First-principles data

HSE06 run on BaZrS3 [C2/m] finished: theoretical band gap = 0.9 eV; vs measured: BaZrS3 (distorted perovskite, Pnma): band gap 1.7 eV (powder, photoluminescence and diffuse reflectance)
r²SCAN+rVV10 run on Cs3PaCl7 [Cm] finished: formation energy = -2.3 eV per atom